Crystal  Space group  System  Functional  Remark  Result  observed
Ta6CN5  R32  -  PET-OMat-S (machine-learned potential)  -  energy of formation -1.10 eV/atom  -
orthorhombic Mg4STe3  Pmm2, #25  -  MS0  -  volume 30.7 Å³/atom  -
rhombohedral InGeSbSe4  R3m, #160  under +6.75% shear between [11-20] and [0001]  HSE06  -  computed band gap 0.22 eV  -
monoclinic ScGaAl2N4  P2/m, #10  -  DD-r²SCANH  -  computed smallest direct gap 3.288 eV  -
monoclinic Ga3AlSb4  Cm, #8  -  r2SCAN  -  density 5.121 g/cm³; mean distance to the nearest neighbour 2.579 Å; lattice constant a 14.50 Å; lattice constant b 4.356 Å; lattice constant c 7.540 Å; β of the conventional cell 100.0 °  -
rhombohedral MoRu4Co  R3, #146  ε_biax = +1.6% in the (0001) plane, all other strains zero  r2SCAN  -  lowest optical phonon at the zone centre (negative if imaginary) 137.5 cm⁻¹  -
monoclinic Sc2InYN4  Cm, #8  -  PET-OMat-S (machine-learned potential)  -  shear modulus (Hill average) 102.1 GPa; Young's modulus (Hill average) 254.4 GPa; Poisson's ratio (Hill average) 0.245; longitudinal speed of sound in a polycrystal 7.285 km/s; transverse speed of sound in a polycrystal 4.231 km/s; elastic Debye temperature 598.7 K  -
tetragonal Cs4In4PoTe3  I4mm, #107  -  PBEsol  without LO-TO splitting  top optical phonon 109 cm-1  -
rhombohedral LuGaB2O6  R-3, #148  -  PET-OMAD-S (machine-learned potential)  -  shear modulus (Hill average) 68.68 GPa; Young's modulus (Hill average) 178.4 GPa; highest zone-centre vibration of the computed cell 1206 cm⁻¹; energy of mixing from LuBO3 and GaBO3 in the R-3c structure -5.089 meV/atom; Poisson's ratio (Hill average) 0.299; longitudinal speed of sound in a polycrystal 6.310 km/s  -
tetragonal Cs2K2Mg4SbAs3  I4mm, #107  -  optB88-vdW  -  volume 30.5 Å³/atom  -
trigonal ZrTiSnS6  P3m1, #156  lattice parameters set to ZrTiSnSe6 values  r²SCAN+D3(BJ)  -  lowest optical phonon at the zone centre (negative if imaginary) -82.36 cm⁻¹  -
tetragonal FeCu2Ga4  I4/mmm, #139  -  r2SCAN  without LO-TO splitting  top optical phonon 292 cm-1  -
ZrHfNiSi3  Amm2  on the lattice of ZrTiNiSi3  r2SCAN  -  density of states within about 0.2 eV of the Fermi level 0.547 states/eV per atom  -
tetragonal MgCoB  P4/nmm, #129  -  HSE06  doubtful: it includes the strain energy of another functional's geometry  energy of formation -0.03 eV/atom  -
orthorhombic CrRe3Fe2Al2  Fmmm, #69  -  AM05  -  density of states within about 0.4 eV of the Fermi level 0.985 states/eV per atom  -
β-Sn  I4_1/amd, #141  (110) plane strained biaxially by -1%  r2SCAN  -  volume 27.2 Å³/atom  unstrained Sn (I41/amd): volume 27.05 Å³/atom (diffraction)
tetragonal NiIn2  I4/mcm, #140  -  HSE06  without LO-TO splitting  top optical phonon 200 cm-1  -
SrMgZn2HF7  Amm2  -  HSE06  -  computed band gap 5.38 eV  -
TiFe2Al  Fm-3m  -  WC  -  volume 12.1 Å³/atom  -
tetragonal MgIr2Ga  P4/mmm, #123  -  SCAN+rVV10  -  density of states within about 0.2 eV of the Fermi level 0.270 states/eV per atom; mean Fermi velocity 9.046 10⁵ m/s  -
tetragonal SiO2  I-4, #82  -  HSE06  -  computed smallest direct gap 7.480 eV  SiO2 (P42/mnm): optical gap 8.75 eV (single crystal, 290 K, optical absorption threshold)
trigonal BaYPd2P2  P-3m1, #164  -  PBEsol  -  density of states within about 0.2 eV of the Fermi level 0.240 states/eV per atom; shear modulus (Hill average) 41.47 GPa; Young's modulus (Hill average) 108.8 GPa; elastic constant C11 180.1 GPa; elastic constant C12 99.89 GPa; elastic constant C13 51.14 GPa  -
cubic Ta2MoCr  Fm-3m, #225  -  r2SCAN  -  density 13.46 g/cm³; mean distance to the nearest neighbour 2.734 Å; lattice constant a 6.313 Å; mean distance from the Ta site to its 8 nearest neighbours 2.734 Å  -
tetragonal MgCd2ZnSe4  P-42m, #111  -  PET-OMat-S (machine-learned potential)  -  energy of formation -0.79 eV/atom  -
orthorhombic V5Al  Cmmm, #65  -  SevenNet-l3i5 (machine-learned potential)  -  shear modulus (Hill average) 47.42 GPa; Young's modulus (Hill average) 128.9 GPa; Poisson's ratio (Hill average) 0.359; longitudinal speed of sound in a polycrystal 6.163 km/s; transverse speed of sound in a polycrystal 2.892 km/s; elastic Debye temperature 404.6 K  -
tetragonal Ta3Cr  P4/mmm, #123  (100) plane strained biaxially by -2%  PET-OMat-S (machine-learned potential)  without LO-TO splitting  top optical phonon 253 cm-1  -
Hf2TiSe3Te3  P3m1  at 0.5 GPa  rVV10  without LO-TO splitting  top optical phonon 249 cm-1  -
monoclinic SnPtS2Se2  C2/m, #12  +1.6% uniaxial deformation along [001], cell otherwise fixed  MGGAC  -  computed smallest direct gap 1.515 eV  -
tetragonal RbBaAgVSe4  I-4, #82  -  r²SCAN+rVV10  -  volume 29.2 Å³/atom  -
trigonal Sr3Ga3Ge2SbO14  P321, #150  (0001) plane strained biaxially by -1.5%  DD-RSH-CAM  -  computed band gap 7.19 eV  -
rhombohedral Bi2Se3  R-3c, #167  -  r²SCAN+D4  doubtful  mean electronic relative permittivity 15.49; long-wavelength refractive index (mean over directions) 3.936  Bi2Se3 (phase not stated): electronic permittivity 29 (in the basal plane, 15 K, infrared reflectance)
cubic MgZrMn4  F-43m, #216  -  r2SCAN  -  density of states within about 0.2 eV of the Fermi level 1.104 states/eV per atom  -